DFT results

hexagonal MgTi5 (No. 187) by MS-PBEl → volume 18 Å³ per atom
tetragonal Ga2PN (No. 115) by LDA → volume 15 Å³ per atom
tetragonal CaMgIn (No. 129) by r²SCAN → volume 28 Å³ per atom
rhombohedral AsGa3N4 (No. 160) by PET-OMat-S (machine-learned potential) → volume 13 Å³ per atom
monoclinic Rb2ZrClI3Br2 (No. 8) by PET-MAD-S 1.6 (machine-learned potential) → volume 39 Å³ per atom
monoclinic Ca2ZrGeN4 (No. 10), pressure: 4 GPa by LDA → volume 12 Å³ per atom
CdSnN2 (I-42d) by LAK → volume 16 Å³ per atom
monoclinic Tl3In2Cl2Br3 (No. 8), -1.2% equibiaxial strain in (001) by HSE → volume 36 Å³ per atom
trigonal Hf2Zr2As (No. 164) by r²SCAN+rVV10 → volume 22 Å³ per atom
monoclinic AuBi3O6 (No. 10) by GGA-PBEsol → volume 15 Å³ per atom
Na2BrI (R-3m) by HSE → volume 30 Å³ per atom
tetragonal AgCu2AsTe4 (No. 121), +1.6% equibiaxial strain in (001) by GGA-PBEsol → volume 27 Å³ per atom
AlGa3P2Sb2 (C2), -3% biaxial strain in the (100) plane by PET-OMAD-S (machine-learned potential) → volume 23 Å³ per atom
tetragonal ordered YCoSi0.75Ge0.25 (No. 107) by PET-OMat-S (machine-learned potential) → volume 18 Å³ per atom
RbLiCdF6 (P312) by PET-MAD-S 1.6 (machine-learned potential) → volume 17 Å³ per atom
monoclinic SO3 (No. 14) by r²SCAN+D3(BJ) → volume 13 Å³ per atom [expt.: volume 13.78 Å³/atom (diffraction)]
orthorhombic Ca4PdPtAu2P4 (No. 44) by PET-OMat-S (machine-learned potential) → volume 21 Å³ per atom
monoclinic Ag2CdGeS3Se (No. 8) by optPBE-vdW → volume 25 Å³ per atom
hexagonal MoO3 (No. 173), +2.4% equibiaxial strain in (10-10) by r²SCAN → volume 13 Å³ per atom [expt.: unstrained MoO3 (Pnma): volume 12.69 Å³/atom (diffraction)]
cubic HfAuZn2 (No. 225) by MACE-MPA-0 (machine-learned potential) → volume 17 Å³ per atom
K2SrCd2S4 (C2/m) by HSE → volume 28 Å³ per atom
InB4P4Sb (Imm2) by PET-OMAD-S (machine-learned potential) → volume 15 Å³ per atom
orthorhombic Mo2CoB2 (No. 71), +0.5% equibiaxial strain in (001) by GGA-PBEsol → volume 10 Å³ per atom
orthorhombic BaSrAlGe (No. 38) by r²SCAN → volume 34 Å³ per atom
tetragonal CuAlTe2 (No. 122), -1.5% equibiaxial strain in (100) by MACE-MPA-0+D3(BJ) (machine-learned potential) → volume 27 Å³ per atom
tetragonal Nb4GaSi (No. 97) by HSE → volume 17 Å³ per atom
wolframite-type ZnWO4, -1% uniaxial deformation along [010] by HSE → volume 11 Å³ per atom [expt.: unstrained ZnWO4 (P2/c): volume 11.07 Å³/atom (293 K, diffraction)]
orthorhombic NbV5 (No. 65) by vdW-DF3-opt2 → volume 14 Å³ per atom
orthorhombic InGaTeS2 (No. 36) by HSE06+D3(BJ) → volume 24 Å³ per atom
monoclinic Cu3BiSe4 (No. 12) by GGA-PBEsol → volume 20 Å³ per atom
tetragonal ordered LuTa0.5Nb0.5O4 (No. 82) by BLYP → volume 13 Å³ per atom
monoclinic ordered Sr0.5Ca0.5InSn4 (No. 12) by LDA → volume 27 Å³ per atom